Computed values

[G0W0 from HSE06] tetragonal Li2MnHfF8 (space group I-4, tetragonal): minimum direct quasiparticle gap within a single spin channel (G_0W_0, HSE06 starting point) = 9.95 eV, CBM spin splitting ΔE_CBM (G₀W₀/HSE06) = 0.09 eV, HSE06+G0W0 band gap = 9.94 eV, exchange splitting of the valence band maximum from G0W0 on top of HSE06 = 2.28 eV
[optB86b-vdW] trigonal CaSn2Cl6 (space group P3, trigonal): net spin moment = 0.00 μB per atom
[r2SCAN] tetragonal Mn2FeCo (space group P4/mmm, tetragonal): atomic volume = 12.5 A^3/atom
[r2SCAN] Ta3Tc3BP2 (space group P-62m): atomic volume = 13.6 A^3/atom
[HSE06] orthorhombic KAg2VS4 (space group Pma2, orthorhombic): calculated min. direct gap = 1.66 eV
[r2SCAN+U] tetragonal LiFeO2 (space group P41212, tetragonal): crystal density = 3.42 g/cc; vs experimental value: LiFeO2 (cubic, Fm-3m): density = 4.368 g/cm³ (single crystal)
[r2SCAN] hexagonal CaZnPb (space group P63mc, hexagonal): crystal density = 6.98 g/cc, decomposition energy ΔEd (compound minus competing phases) = -15 meV/atom, E_coh per atom = 2.62 eV/atom, density of states at the Fermi level = 0.10 per eV per atom
[a Pourbaix diagram (r2SCAN+rVV10, with tabulated energies of ions and oxides)] Mo3SbS3 (space group R-3): fraction of non-O, non-H atoms dissolved or released as gas at pH 0 and 0 V = 36 %, Pilling–Bedworth ratio for the O-containing solids formed at pH 0 and 0 V = 0.0, aqueous decomposition free energy ΔG_pbx at 0 V and pH 0 = 0.52 eV/atom
[HSE06] orthorhombic Al4CO4 (space group Cmc21, orthorhombic): calculated E_gap = 4.71 eV
[r2SCAN] cubic Li3Bi: crystal density = 5.06 g/cc; vs experimental value: density = 4.98 g/cm³ (cubic)
[r2SCAN+U] orthorhombic MnSe2O5 (space group Pbcn, orthorhombic): crystal density = 4.22 g/cc, decomposition energy ΔEd (compound minus competing phases) = -22 meV/atom; vs experimental value: density = 4.2 g/cm³ (ZnSe2O5 type, single crystal)
[r2SCAN] triclinic PdSnF8 (space group P-1, triclinic), non-spin-polarized: calculated min. direct gap = 2.15 eV